Calculated properties

1. Ti2CuAg3 (space group P-6m2, hexagonal), -1.5% biaxial strain in the (11-20) plane: SevenNet-l3i5 (machine-learned potential) (remark: without LO-TO splitting) top optical phonon 223 cm-1
2. Tl2GeS (space group I-42d): r²SCAN (remark: without LO-TO splitting) top optical phonon 210 cm-1
3. KAsTe2 (space group R3m, rhombohedral): PET-OMAD-S (machine-learned potential) (remark: without LO-TO splitting) top optical phonon 178 cm-1
4. ZrNi6Al (space group P4/mmm, tetragonal): MACE-MPA-0 (machine-learned potential) (remark: without LO-TO splitting) top optical phonon 288 cm-1
5. Rh2B (space group Pnnm, orthorhombic): PET-OMat-S (machine-learned potential) (remark: without LO-TO splitting) top optical phonon 599 cm-1
6. Ga2BiSbO8 (space group Immm), on the lattice of Al2BiSbO8: GGA-PBEsol (remark: without LO-TO splitting) top optical phonon 784 cm-1
7. In7PSb6 (space group I-4m2): r²SCAN (remark: without LO-TO splitting) top optical phonon 270 cm-1
8. ZrS2 (zirconium disulfide) (space group Pbca, orthorhombic): GFN1-xTB (tight binding) (remark: without LO-TO splitting) top optical phonon 360 cm-1; vs observed: ZrS2 (1T trigonal, P-3m1): highest zone-centre phonon 334 cm⁻¹ (300 K, micro-Raman spectroscopy)